Simulation summary

compound; symmetry; system; functional; remark; highest Γ-point phonon frequency [cm^-1]; observed
TaRhCo2; P4/mmm, No. 123; -; DFT (PBEsol); without LO-TO splitting; 258; -
SrHgPBr; Pmm2, No. 25; -; DFT (PBE); without LO-TO splitting; 330; -
Zn6S5Te; P3m1, No. 156; -; SevenNet-l3i5 (machine-learned potential); without LO-TO splitting; 319; -
InAsS2; P-6m2, No. 187; -; DFT (PBEsol); without LO-TO splitting; 321; -
InGaTe2; P63mc; -; r2SCAN+rVV10; without LO-TO splitting; 248; -
SnZrNb2O8; Pmm2, No. 25; -; SevenNet-0 (machine-learned potential); without LO-TO splitting; 640; -
HgZrCO; P3m1, No. 156; -; MACE-MPA-0 (machine-learned potential); without LO-TO splitting; 548; -
CsCl-type RuSi; Pm-3m; -; DFT (PBEsol); without LO-TO splitting; 236; -
AlSb; -; on the lattice of GaSb; DFT (PBEsol); without LO-TO splitting; 322; unstrained AlSb (F-43m): highest zone-centre phonon 319 cm⁻¹ (infrared reststrahlen reflectivity)
LiZnPS4; I-4, No. 82; -; PET-MAD-S 1.6 (machine-learned potential); without LO-TO splitting; 530; -
Zn2SiO4; Pbam, No. 55; -; DFT (PBEsol); without LO-TO splitting; 793; -
GaAlAsSb; R3m, No. 160; -; PET-OMat-S+D3(BJ) (machine-learned potential); without LO-TO splitting; 362; -
TaMnPtAl; F-43m, No. 216; -; SevenNet-0 (machine-learned potential); without LO-TO splitting; 295; -
ReO3-type ScF3; -; -; revPBE; without LO-TO splitting; 406; highest zone-centre phonon 520 cm⁻¹ (powder, infrared absorption band)
cubic perovskite PbSnO3; -; -; DFT (PBE); without LO-TO splitting; 638; -
Fe3Si; Pm-3m, No. 221; on the lattice of Fe3Ge; DFT (PBE); without LO-TO splitting; 298; -
D022 TaGa3; -; -; PET-OMAD-S (machine-learned potential); without LO-TO splitting; 218; -
B1 ScSe; -; -; DFT (PBE); without LO-TO splitting; 228; -
B2AsSb; P-4m2, No. 115; +1% biaxial strain in the (001) plane; r2SCAN meta-GGA; without LO-TO splitting; 668; -
Mg2AsH; P4/mmm, No. 123; -; DFT (PBE); without LO-TO splitting; 826; -
Bi2RuFeO6; R3, No. 146; -; PET-OMat-S (machine-learned potential); without LO-TO splitting; 607; -
CrCoNi2B4; Pm, No. 6; -; SevenNet-l3i5 (machine-learned potential); without LO-TO splitting; 754; -
Y2ScInN4; C2/m; -1% biaxial strain in the (100) plane; DFT (PBE); without LO-TO splitting; 566; -
LaLuO3; P-3m1, No. 164; -; MACE-MPA-0+D3(BJ) (machine-learned potential); without LO-TO splitting; 531; -
hcp Y; -; +0.75% uniaxial strain along [11-20]; DFT (PBEsol); without LO-TO splitting; 152; -
HgZnSeTe; R3m; -3% biaxial strain in the (10-10) plane; SevenNet-l3i5 (machine-learned potential); without LO-TO splitting; 173; -
La2BiAlO6; P4/mmm, No. 123; -; MACE-MPA-0 (machine-learned potential); without LO-TO splitting; 761; -
famatinite-type Ga3AlAs4; -; +3% uniaxial strain along [100], other dimensions held; MACE-MPA-0 (machine-learned potential); without LO-TO splitting; 314; -
Y3In2BN6; P4mm, No. 99; -; PET-OMAD-S (machine-learned potential); without LO-TO splitting; 1086; -
PbCaSn2O6; P4/mmm, No. 123; -; MACE-MPA-0 (machine-learned potential); without LO-TO splitting; 752; -
D03 Fe3Ga; -; -; r2SCAN meta-GGA; without LO-TO splitting; 288; -
Cd6SSe4Te; P3m1, No. 156; -; Stillinger-Weber (force field); without LO-TO splitting; 353; -